TaVC2 (P4/mmm), neutral N interstitial, 32-atom cell / DFT (r2SCAN) / D(E) averaged from about 0.4 eV below to about 0.4 eV above EF: 0.424 states/eV per atom
AgCu₂ (#164) / WC (remark: doubtful) / D(E) averaged from about 0.4 eV below to about 0.4 eV above EF: 0.298 states/eV per atom
LiMg14Sn (Amm2), neutral Mg vacancy (site 6 of 7), 32-atom cell / DFT-PBEsol / D(E) averaged from about 0.4 eV below to about 0.4 eV above EF: 0.397 states/eV per atom
TaWAs₂ (#25), Nb at the Ta position, 25% Nb doping / DFT-PBE / D(E) averaged from about 0.4 eV below to about 0.4 eV above EF: 0.413 states/eV per atom
D019 ZrNi₃, Cu at the Ni position, substituted fraction x = 1/18 / DFT (r2SCAN) / D(E) averaged from about 0.4 eV below to about 0.4 eV above EF: 0.349 states/eV per atom
La₅Sb₃ (#193), As at the Sb position, substituted fraction x = 1/12 / DFT (r2SCAN) / D(E) averaged from about 0.4 eV below to about 0.4 eV above EF: 0.930 states/eV per atom
TaPbSe2 (P-6m2), W substituting for Ta, 25% W / MS2 (remark: doubtful) / D(E) averaged from about 0.4 eV below to about 0.4 eV above EF: 0.239 states/eV per atom
CsCl-type CaTl (#221), Hf at the Ca position, 6.25% Hf doping / r2SCAN+D3(BJ) / D(E) averaged from about 0.4 eV below to about 0.4 eV above EF: 0.478 states/eV per atom
Mg₃CuO₄ (#221), Fe at the Mg position, substituted fraction x = 1/12 / DFT (r2SCAN) / D(E) averaged from about 0.4 eV below to about 0.4 eV above EF: 0.201 states/eV per atom / spin polarisation near the Fermi level: -39.48 % / largest atomic spin magnetic moment: 3.964 Bohr magnetons
L11 PtAg (#166), Li at the Ag position, 25% Li doping / DFT (LDA) / D(E) averaged from about 0.4 eV below to about 0.4 eV above EF: 0.410 states/eV per atom
Ta₆SnGe (#200), neutral vacant Ge site, 32 atoms per supercell / DFT-PBEsol / D(E) averaged from about 0.4 eV below to about 0.4 eV above EF: 0.990 states/eV per atom
CdMnO₂ (#8) / TPSS / D(E) averaged from about 0.4 eV below to about 0.4 eV above EF: 0.160 states/eV per atom / spin polarisation near the Fermi level: 68.51 % / largest atomic spin magnetic moment: 3.905 Bohr magnetons
Pd₃PtGe₄ (#6) / WC / D(E) averaged from about 0.4 eV below to about 0.4 eV above EF: 0.276 states/eV per atom
WMoAl₁₀ (#149) / WC / D(E) averaged from about 0.4 eV below to about 0.4 eV above EF: 0.194 states/eV per atom
MgAl₂ (#65), neutral interstitial B, 36 atoms per supercell / DFT (r2SCAN) / D(E) averaged from about 0.4 eV below to about 0.4 eV above EF: 0.362 states/eV per atom
HfZrTi₂Si₈ (#8) / WC / D(E) averaged from about 0.4 eV below to about 0.4 eV above EF: 0.292 states/eV per atom
SnGe4C (P3m1), In substituting for Sn, 1 in 4 / DFT-PBEsol / D(E) averaged from about 0.4 eV below to about 0.4 eV above EF: 0.199 states/eV per atom
Ta2NbC3 (P-3m1), neutral Nb vacancy, 24-atom cell / DFT (r2SCAN) / D(E) averaged from about 0.4 eV below to about 0.4 eV above EF: 0.267 states/eV per atom
fcc cobalt / rSCAN / D(E) averaged from about 0.4 eV below to about 0.4 eV above EF: 0.752 states/eV per atom / spin polarisation near the Fermi level: -66.42 % / largest atomic spin magnetic moment: 1.862 Bohr magnetons [measured: Co (cubic close-packed (fcc), nanocrystalline, Fm-3m): ordered moment 1.8 μB (film, 21.6 nm, for Co, 300 K, SQUID magnetometry)]
TaMoS2Se2 (P-6m2), neutral S-on-Se antisite, 24-atom cell / PBE+D3(BJ) (remark: doubtful) / D(E) averaged from about 0.4 eV below to about 0.4 eV above EF: 0.380 states/eV per atom
TaMoC₂ (#187), Nb at the Ta position, 25% Nb doping / DFT-PBEsol / D(E) averaged from about 0.4 eV below to about 0.4 eV above EF: 0.508 states/eV per atom
LiGe (#141) / optB88-vdW / D(E) averaged from about 0.4 eV below to about 0.4 eV above EF: 0.239 states/eV per atom
W3MoGeSi7 (Pmm2) / DFT (r2SCAN) / D(E) averaged from about 0.4 eV below to about 0.4 eV above EF: 0.112 states/eV per atom
Ca₂Cd₆SiGe (#99) / DFT-PBEsol / D(E) averaged from about 0.4 eV below to about 0.4 eV above EF: 0.381 states/eV per atom
MgRh₆As₄ (#187), Fe at the Rh position (4-fold site), substituted fraction x = 1/18 / DFT-PBE / D(E) averaged from about 0.4 eV below to about 0.4 eV above EF: 0.491 states/eV per atom
Zr₃TiC₄ (#221), Cl at the C position (next to 6 Zr), substituted fraction x = 1/16 / DFT (r2SCAN) / D(E) averaged from about 0.4 eV below to about 0.4 eV above EF: 0.208 states/eV per atom
Ti₃Al₅ (#47), neutral vacant Al site (site 3 of 4), 32 atoms per supercell / DFT-PBE / D(E) averaged from about 0.4 eV below to about 0.4 eV above EF: 0.657 states/eV per atom
SnPb₃Ge₄Si₄ (#8) / DFT-PBEsol / D(E) averaged from about 0.4 eV below to about 0.4 eV above EF: 0.101 states/eV per atom / alloy formation enthalpy from the Cm parent compounds SnGeSi and PbGeSi: 9.313 meV/atom
TiNbAl6 (C2/m), neutral Al vacancy (next to 8 Al, 1 Nb and 3 Ti), 24-atom cell / DFT-PBE / D(E) averaged from about 0.4 eV below to about 0.4 eV above EF: 0.487 states/eV per atom
Ni3In2Sb2 (Cm) / DFT-PBEsol / D(E) averaged from about 0.4 eV below to about 0.4 eV above EF: 0.485 states/eV per atom
LiYHfZr (#156) / DFT-PBEsol / D(E) averaged from about 0.4 eV below to about 0.4 eV above EF: 1.093 states/eV per atom
Fe₃PtPd₄Ni₄ (#6) / DFT-PBE / D(E) averaged from about 0.4 eV below to about 0.4 eV above EF: 0.929 states/eV per atom / spin polarisation near the Fermi level: -57.80 % / largest atomic spin magnetic moment: 3.163 Bohr magnetons